Simulation summary

1. strontium zinc oxide (space group No. 123): rigid-ion Morse (force field) mean atomic volume 13.9 Å³/atom; vs experiment: SrZnO2 (Pnma): volume = 13.90 Å³/atom (diffraction)